CdTi4C3 (No. 194) by r²SCAN → incompressibility 164 GPa
Hf3CSb (Cmcm) by r²SCAN → incompressibility 153 GPa
langasite-type TaFe3Sr3Si2O14 by r2SCAN+U → incompressibility 98 GPa
L12 Co3Ta (No. 221) by r²SCAN → incompressibility 251 GPa
ScW2Al4 (I4/mmm) by r²SCAN → incompressibility 157 GPa
Nd5AsSe4 (No. 71) by r²SCAN → incompressibility 78 GPa
Co2Fe8Si (No. 12) by r²SCAN → incompressibility 181 GPa
Cr2MnSe4 (No. 12) by r²SCAN → incompressibility 62 GPa
Zr3GeSi (No. 65) by r2SCAN+rVV10 → incompressibility 137 GPa
BiPdMg (No. 216) by r2SCAN+rVV10 → incompressibility 81 GPa
Ir2Mo (No. 71) by r²SCAN → incompressibility 348 GPa
AlZn3Na2 (No. 166) by r²SCAN → incompressibility 45 GPa
In5As3Se3 (Pmm2) by r2SCAN+rVV10 → incompressibility 39 GPa
LaCsS2 (No. 166) by r²SCAN → incompressibility 39 GPa
In2CdS4 (No. 227) by r2SCAN+rVV10 → incompressibility 77 GPa; vs observed: bulk modulus = 78 GPa (powder, high-pressure X-ray diffraction)
Ga4RhLa (No. 63) by r2SCAN+rVV10 → incompressibility 92 GPa